First-principles data

HfSSe (P3m1, no. 156) was studied in DFT (LDA), where its volume equals 22.0 Å³/atom.

Fe₂CoNi (P4/mmm, no. 123) (+0.5% biaxial strain in the (001) plane) was studied in MEAM (force field), where its volume equals 11.5 Å³/atom.

Hf2ZrSSe5 (P3m1) (+1.6% biaxial strain in the (0001) plane) was studied in vdW-DF-C09, where its volume equals 24.8 Å³/atom.

ordered Hf₀.₅Zr₀.₂₅Ti₀.₂₅O₂ (P-42m, no. 111) (-3% biaxial strain in the (001) plane) was studied in DFT-PBE, where its volume equals 10.6 Å³/atom.

Within MACE-MPA-0 (machine-learned potential), Mo₂Ir (Fm-3m, no. 225) is found to have a volume of 17.9 Å³/atom.

Within PBE+D3(BJ), VSnS4 (P3m1) (+0.5% biaxial strain in the (0001) plane) is found to have a volume of 19.9 Å³/atom.

Within DFT-PBE, In (P6/mmm, no. 191) is found to have a volume of 28.2 Å³/atom. As measured, In (I4/mmm) has a volume of 26.02 Å³/atom (diffraction).

Within PET-OMAD-S+D3(BJ) (machine-learned potential), CaBe₂As₂ (P-3m1, no. 164) is found to have a volume of 16.6 Å³/atom.

Mg2Cu3Ag (R-3m) was studied in DFT-PBE, where its volume equals 16.1 Å³/atom.

2H-AuAlO₂ (P6₃/mmc, no. 194) was studied in DFT-PBEsol, where its volume equals 11.1 Å³/atom.

Within PET-OMat-S (machine-learned potential), TiTa₂CN₂ (P-6m2, no. 187) is found to have a volume of 10.8 Å³/atom.

Within PET-OMat-S (machine-learned potential), ordered TiSi₀.₅Ge₀.₅ (P2₁/m, no. 11) (+0.5% biaxial strain in the (001) plane) is found to have a volume of 15.7 Å³/atom.